DFT results

DD-RSH-CAM run on C6H13ClN2 in Cmc21 finished: computed bandgap energy = 8.48 eV
r2SCAN run on manganese aluminium boride MAB phase, +2.4% biaxial strain in the (001) plane, other dimensions held finished: computed bandgap energy = 0.00 eV; vs experiment: unstrained Mn2AlB2 (Cmmm): band gap 0 eV (metallic, no gap)
HSE06+D3 run on C₂₀H₈N₂S₄ in P2₁/c, No. 14, at 0.5 GPa finished: computed bandgap energy = 2.64 eV
r2SCAN+D3(BJ) run on C10H10F2CdN6O2 in P-1 finished: computed bandgap energy = 2.94 eV